Computed values

Measurements on InAgTe2 (I-42d) find a volume of 33.02 Å³/atom (diffraction). GGA-PBE gives chalcopyrite InAgTe2 a V/N of 35.1 Å^3/atom.

r2SCAN+rVV10 predicts that GdOCl (R-3m) has a V/N of 19.9 Å^3/atom.

r2SCAN+rVV10 predicts that LiRb2Br3 (Cmcm) has a V/N of 31.9 Å^3/atom.

r²SCAN predicts that RhNiCr (Imm2) has a V/N of 12.4 Å^3/atom.

Measurements on Mn2As (P4/nmm) find a volume of 14.86 Å³/atom (diffraction). GGA-PBE predicts that tetragonal Mn2As has a V/N of 13.8 Å^3/atom.

r²SCAN predicts that Hf6Ni8Ir8Si7 (Fm-3m) has a V/N of 13.7 Å^3/atom.

r2SCAN+rVV10 gives Hf10B3Te6 (R-3m) a V/N of 21.1 Å^3/atom.

r²SCAN predicts that BiCs2ClF4 (P4/mmm) has a V/N of 22.6 Å^3/atom.

As measured, AuCsI3 (I4/mmm) has a volume of 41.49 Å³/atom (297 K, diffraction). HSE06 gives mixed-valence perovskite AuCsI3 a V/N of 44.6 Å^3/atom.

r2SCANh gives Ca2SrP2 (P-3m1) a V/N of 28.6 Å^3/atom.

r2SCAN+U gives Ni2Li2TeO6 (C2/m) a V/N of 10.2 Å^3/atom.

r²SCAN gives BaCaH6N2 (Pm) a V/N of 11.1 Å^3/atom.

r2SCAN+rVV10 gives CsBe4SbAs2 (P4/mmm) a V/N of 19.9 Å^3/atom.

r²SCAN gives LiYSiO4 (P21/c) a V/N of 11.9 Å^3/atom.

r²SCAN predicts that CdCaSr (P42/mcm) has a V/N of 37.7 Å^3/atom.

r²SCAN predicts that MoNiF6 (Fm-3m) has a V/N of 15.3 Å^3/atom.

r2SCAN+rVV10 predicts that HgSrF4 (Pmc21) has a V/N of 13.6 Å^3/atom.

Experiment gives Nb4Ag2O11 (Cc) a volume of 12.12 Å³/atom (diffraction). r²SCAN gives Nb4Ag2O11 (Cm) a V/N of 13.2 Å^3/atom.

r²SCAN predicts that TlFeO2 (R3) has a V/N of 18.0 Å^3/atom.

r2SCAN+rVV10 predicts that FeCuSiO4 (I-4) has a V/N of 12.0 Å^3/atom.

r2SCAN+rVV10 predicts that GaNaBr2Cl2 (Fmm2) has a V/N of 28.8 Å^3/atom.

r²SCAN predicts that CaNaSb (Pnma) has a V/N of 29.1 Å^3/atom.

r2SCAN+U predicts that Na3Cr5O8 (R-3m) has a V/N of 10.5 Å^3/atom.

GGA-PBE predicts that Sr3BrClF4 (Cmmm) has a V/N of 20.0 Å^3/atom.

In the lab, V5SiB2 (I4/mcm) shows a volume of 11.38 Å³/atom (diffraction). r²SCAN predicts that T2-V5SiB2 has a V/N of 11.1 Å^3/atom.

r²SCAN predicts that Pt3Na6H10 (Fmmm) has a V/N of 13.7 Å^3/atom.

GGA-PBE predicts that CrMnLiF6 (Immm) has a V/N of 14.7 Å^3/atom.

r²SCAN predicts that NiCrB (Pnma) has a V/N of 9.4 Å^3/atom.

GGA-PBE predicts that PdSc2Li (Fm-3m) has a V/N of 18.6 Å^3/atom.

GGA-PBE predicts that Al3CuPt (P3m1) has a V/N of 15.8 Å^3/atom.

In experiments on Rb2PdH4 (P42/mnm), the volume is 20.60 Å³/atom (diffraction). r²SCAN gives Rb2PdH4 (P42/mnm) a V/N of 21.1 Å^3/atom.

r2SCAN+U predicts that Mn5F6 (R-3m) has a V/N of 20.8 Å^3/atom.